Calculated properties

[vdW-DF3-opt2] PtGe2 (platinum digermanide) (space group Pnnm, #58): volume = 18 Å³ per atom [observed: volume = 17.39 Å³/atom (diffraction)]
[r2SCAN+rVV10] CoRhAs2 (space group Pmn21, #31): energy of formation = -0.3 eV per atom
[PBEsol+D3(BJ)] CsAuS2 (space group P4/mbm, #127): calculated smallest direct gap = 1.405 eV
[PET-OMat-S (machine-learned potential)] Ca3STe2 (space group I4/mmm): lowest optical phonon at the zone centre (negative if imaginary) = 50.81 cm⁻¹